First-principles data

[TPSS] SSb2Te2 [P2/m]: calculated min. direct gap = 0.346 eV
[r²SCAN+D3(BJ)] 2H-CuO2Y(11-20) surface [P6_3/mmc], 3.5 Å film: calculated min. direct gap = 2.738 eV
[DFT-HSE06] CsKO [C2/m]: calculated min. direct gap = 1.702 eV
[DFT-r2SCAN] CuSbSe3Sn [P2_1/m]: calculated min. direct gap = 0.664 eV
[DFT-r2SCAN] B-type lutetium oxide: calculated min. direct gap = 4.576 eV; vs experiment: Lu2O3 (Ia-3): band gap 5.5 eV
[DFT-PBEsol] Mg2C [Fm-3m], (111) surface, 12.5 Å film: calculated min. direct gap = 0.737 eV
[DFT-HSE06] ordered BaSe0.8Te0.2(100) surface [Immm], 4.7 Å film: calculated min. direct gap = 3.081 eV
[DFT-HSE06] LiNbO3-type MgTiO3 [R3c], (11-20) surface, 5.1 Å film: calculated min. direct gap = 5.054 eV; vs experiment: bulk MgTiO3 (R-3): band gap 3.7 eV (298 K)
[rMS-RPBEl] Al2GaInO6 [C2/c]: calculated min. direct gap = 2.282 eV
[DFT-HSE06] gallium tantalate(010) surface [Pnc2], 11.6 Å film: calculated min. direct gap = 4.910 eV
[HSEsol] SnSi6C [Cm], (010) surface, 5.5 Å film: calculated min. direct gap = 0.441 eV
[HISS] MoO6V2(101) surface [P4_2/mnm], 8.1 Å film: calculated min. direct gap = 0.611 eV
[HISS] silver aluminum sulfide(010) surface [Pna2_1], 11.8 Å film: calculated min. direct gap = 3.781 eV; vs experiment: bulk AgAlS2 (chalcopyrite, I-42d): band gap 3.13 eV
[DFT-HSE06] ordered Rb0.5K2.5P(11-20) surface [P3m1], 8.5 Å film: calculated min. direct gap = 0.250 eV
[DFT-HSE06] Ag2CdGeS4 [I-42m], (100) surface, 13.9 Å film: calculated min. direct gap = 1.732 eV; vs experiment: bulk Ag2CdGeS4 (Pna21): band gap 2.32 eV (UV/vis/NIR diffuse reflectance)
[DFT-HSE06] TlHfS2Cl [P21/m], (001) surface, 8.4 Å film: calculated min. direct gap = 2.513 eV
[DFT-r2SCAN] Cd2CsKP2(11-20) surface [P-3m1], 8.8 Å film: calculated min. direct gap = 1.307 eV
[DFT-HSE06] Bi2O2Se [C2/c]: calculated min. direct gap = 2.162 eV
[HISS] Mo3S2Se3Te [Cm]: calculated min. direct gap = 1.895 eV, directionally averaged hole effective mass (harmonic mean) = 0.808 m0
[HSE06+D3] GeGaSbSe [P3m1], sheet, 1 layer: calculated min. direct gap = 1.288 eV, directionally averaged hole effective mass (harmonic mean) = 0.133 m0
[HSEsol] KLi2AcBi2 [P-3m1]: calculated min. direct gap = 1.282 eV
[HISS] strontium uranate(11-20) surface [R-3m], 5.8 Å film: calculated min. direct gap = 4.107 eV
[DFT-HSE06] OSeZn2 [I-42d]: calculated min. direct gap = 1.780 eV
[DFT-HSE06] pyrite-type iron ditelluride(001) surface, 9.3 Å film: calculated min. direct gap = 1.763 eV